compound, space group, system, measured, method, remark, volume [Å³ per atom]
HfNb3Si4, Pmmm, -, -, PET-OMAD-S (machine-learned potential), -, 15.9
PbGe, "R3m, no. 160", -, -, DFT-PBE, -, 34.1
alpha-quartz SiO2, "P3_221, no. 154", +2% biaxial strain in the (0001) plane, unstrained SiO2 (P3121): volume 12.62 Å³/atom (diffraction), DFT-PBE, -, 13.9
GePb2C2Sn, P3m1, -, -, MACE-MPA-0 (machine-learned potential), doubtful: it relaxed to a cell whose proportions differ from the given one's by over 8%, 21.5
TiSnS4, "P-3m1, no. 164", -, -, DFT (LDA), -, 19.6
SnGe2Si2, "Cm, no. 8", -3% biaxial strain in the (100) plane, -, GFN1-xTB (tight binding), -, 23.8
HfW2Ge3Si3, I4mm, -, -, DFT-PBEsol, -, 14.8
CdInAlO4, R3m, -0.8% biaxial strain in the (11-20) plane, -, DFT-PBEsol, -, 12.2